First-principles data

According to HSE06 hybrid DFT, a neutral native Ru interstitial in trigonal RuTlTeO6 [P312, No. 149] (27-atom cell) has a density of states within about 0.4 eV of the Fermi energy of 0.145 states/eV per atom, a spin polarization P close to the Fermi level of -15.24 %, a total spin moment per cell of 5.007 μ_B and a maximum local spin moment of 1.064 μ_B.

At the r2SCAN+rVV10 level, neutral Fe on the S site in trigonal RbFeS2O8 [P-3, No. 147] (36-atom cell) (remark: not the ground state) shows a total spin moment per cell of 17 μ_B and a maximum local spin moment of 4.057 μ_B.

At the rVV10 level, Ge substituting for S (site 3 of 3) in HfS3 [P21/m] (1 in 24) (remark: doubtful: the moment doesn't fit the electron count, so bands are partly filled on this k-mesh) shows a theoretical widest DOS gap near the Fermi level EF of 0.343 eV and a theoretical energy of the lowest unoccupied state relative to the highest occupied state of 0.000 eV. Experiment gives undoped HfS3 (P21/m) a band gap of 1.95 eV.

According to SevenNet-l3i5 (machine-learned potential), a neutral Pd vacancy defect (8-fold site) in tetragonal Sr2Pd3InSn4 [P-4m2, No. 115] (30-atom cell, from the pure elements) has a defect formation energy of 1.03 eV.

According to r2SCAN meta-GGA, the (100) surface of CaZn2Si2 [I4/mmm] (4.2 Å film) (remark: doubtful) has a density of states within about 0.2 eV of the Fermi energy of 0.369 states/eV per atom.

At the DFT (PBEsol) level, a neutral Al vacancy defect (next to 2 Al and 3 Ni) in triclinic Y3NiAl3 [P-1, No. 2] (28-atom cell) (remark: doubtful: it relaxed to a cell whose proportions differ from the given one's by over 8%) shows a density of states within about 0.4 eV of the Fermi energy of 0.848 states/eV per atom.

At the r2SCAN meta-GGA level, orthorhombic ordered In0.75Al0.25P0.75As0.25 [Pmm2, No. 25] shows a lattice parameter along the a axis of 4.126 Å, a lattice constant b of 8.274 Å and a unit-cell parameter c of 5.838 Å.

According to DFT (PBEsol), cubic PdSn2 [Fm-3m, No. 225] has a compression modulus of 90 GPa.

According to r2SCAN meta-GGA, orthorhombic AgNbSe3 [Cmcm, No. 63] has a lattice parameter along the a axis of 3.546 Å, a lattice constant b of 14.70 Å, a unit-cell parameter c of 8.226 Å, a density ρ of 6.783 g cm⁻³, an average nearest-neighbor distance ⟨dNN⟩ of 2.621 Å and a shortest interatomic contact of 2.535 Å.

At the vdW-DF level, Sc on the Sr site (4-fold site) in monoclinic ordered Sr4.5Ca0.5Si3 [C2/m, No. 12] (1 in 18) (remark: doubtful: it includes the strain energy of another functional's geometry) shows an energy of substitution of 0.25 eV.

At the DFT (PBEsol) level, the (110) wolframite-type FeMoO4 surface (3.6 Å film) shows a density of states within about 0.2 eV of the Fermi energy of 0.480 states/eV per atom, a spin polarization P close to the Fermi level of -99.92 % and a maximum local spin moment of 3.234 μ_B.

At the r2SCAN meta-GGA level, hexagonal Ca3AgGa3Sn2 [P-62m, No. 189] shows a theoretical band gap Eg of 0.00 eV.

At the r2SCAN meta-GGA level, Mo on the Al site in D03 Cu3Al (1 in 8) shows a density of states within about 0.4 eV of the Fermi energy of 0.336 states/eV per atom, a spin polarization P close to the Fermi level of -8.05 %, a total spin moment per cell of 2.627 μ_B and a maximum local spin moment of 1.585 μ_B.

At the HSE06 hybrid DFT level, Cr on the Si site in stishovite (SiO2) (1 in 16) shows a theoretical widest DOS gap near the Fermi level EF of 2.114 eV, a theoretical energy of the lowest unoccupied state relative to the highest occupied state of 2.114 eV, a total spin moment per cell of 2 μ_B and a maximum local spin moment of 1.766 μ_B. Experiment gives undoped SiO2 (P42/mnm) an optical gap of 8.75 eV (single crystal, 290 K, optical absorption threshold).

At the HSE06 hybrid DFT level, the (100) orthorhombic Ca2Pb surface [Pnma, No. 62] (18.4 Å film) shows a theoretical band gap Eg of 0.39 eV. In the lab, bulk Ca2Pb (Pnma) shows a band gap of 0.46 eV (temperature dependence of resistivity).

According to DFT (PBEsol), the (10-10) rhombohedral YRh4Ga2Al surface [R-3m, No. 166] (5.0 Å film) has a specific surface energy of 1.85 J m⁻².

At the r2SCAN+rVV10 level, triclinic Sr2Ni3Pd3Sn [P1, No. 1] shows a volume of 18.2 Å³/atom.

According to HSE06+D3(BJ), Ir on the Nb site (site 2 of 2) in hexagonal NbSe2 [P6_3/mmc, No. 194] (1 in 12) (remark: doubtful: it includes the strain energy of another functional's geometry) has an energy of substitution of 1.98 eV.

According to PBEsol+D3(BJ), the (110) orthorhombic InGaAlP3 surface [Cmc2_1, No. 36] (7.7 Å film) has a theoretical band gap Eg of 1.85 eV.

At the r2SCAN meta-GGA level, Fe on the Sn site in monoclinic ordered Sn0.25Ge0.25Si0.5O2 [P2, No. 3] (1 in 4) shows a total spin moment per cell of 4 μ_B and a maximum local spin moment of 3.241 μ_B.

According to r2SCAN+rVV10, a neutral N vacancy defect (site 3 of 3) in monoclinic PbN3Cl [P2_1/m, No. 11] (40-atom cell) has a total spin moment per cell of 1 μ_B and a maximum local spin moment of 0.151 μ_B.

According to HSE06 hybrid DFT, a neutral Pd vacancy defect (site 2 of 5) in tetragonal WPd12In3 [P4/mmm, No. 123] (32-atom cell, from the pure elements) (remark: doubtful: it includes the strain energy of another functional's geometry) has a defect formation energy of 1.51 eV.

According to HSE06 hybrid DFT, monoclinic Co2NiPtCu6 [Pm, No. 6] (remark: doubtful: the cell isn't fully relaxed) has a magnetization M of 0.53 μ_B/atom.

At the rVV10 level, triclinic ZrS2Br2 [P-1, No. 2] shows a hole eff. mass (directional harmonic avg.) of 1.454 m0, a Hill-averaged shear modulus GH of 13.00 GPa, a polycrystalline Young's modulus (Hill) of 33.00 GPa and a ν (Hill average) of 0.270.

According to MACE-MPA-0 (machine-learned potential), orthorhombic SrLa5Au6 [Cmmm, No. 65] has an E_form of -0.78 eV/atom.

According to HSE06 hybrid DFT, orthorhombic Au2Ag [Pnma, No. 62] has a theoretical band gap Eg of 0.00 eV.

According to r2SCAN meta-GGA, Bi on the Te site in orthorhombic Cu2CdGeSe2Te2 [Fmm2, No. 42] (1 in 8) has a lattice parameter along the a axis of 8.372 Å, a lattice constant b of 8.529 Å, a unit-cell parameter c of 11.62 Å, a mean distance between the dopant and its 4 nearest neighbours of 2.694 Å and a per-atom volume change ΔV/V0 of 0.490 %.

At the HSE06 hybrid DFT level, the (110) surface of Ba4Mg5La [P4/mmm] (5.9 Å film) shows a WF of 2.59 eV.

At the TM level, tetragonal HfPt6Ga [P4/mmm, No. 123] shows a density of states within about 0.4 eV of the Fermi energy of 0.479 states/eV per atom.

According to PET-MAD-S 1.6 (machine-learned potential), the (11-20) rhombohedral SrHfP2 surface [R3m, No. 160] (11.5 Å film) has a specific surface energy of 1.00 J m⁻².

According to rev-vdW-DF2, rhombohedral H3SBr [R3m, No. 160] has a Hill-averaged shear modulus GH of 8.84 GPa, a polycrystalline Young's modulus (Hill) of 22.49 GPa, a second-order elastic constant C11 of 40.94 GPa, a second-order elastic constant C12 of 13.31 GPa, a second-order elastic constant C13 of 12.54 GPa and a second-order elastic constant C33 of 13.70 GPa.

According to HSE06 hybrid DFT, As on the Si site (5-fold site) in orthorhombic La2ScPd4Si3 [C222, No. 21] (1 in 9) has a density of states within about 0.4 eV of the Fermi energy of 0.458 states/eV per atom.